Computed values

PBE+D3(BJ) gives BaCu2Se2 (space group I4/mmm) a calculated widest DOS gap near the Fermi level EF of 0.359 eV and a calculated energy gap between occupied and unoccupied states of 0.359 eV. When BaCu2Se2 (Pnma) is measured, the band gap is 1.63 eV (diffuse reflectance).
HSE03 predicts that N substituting for O (site 2 of 2) in Sc2ZnSnO6 (space group R3) (16.7% N) (remark: doubtful) has a calculated widest DOS gap near the Fermi level EF of 1.893 eV.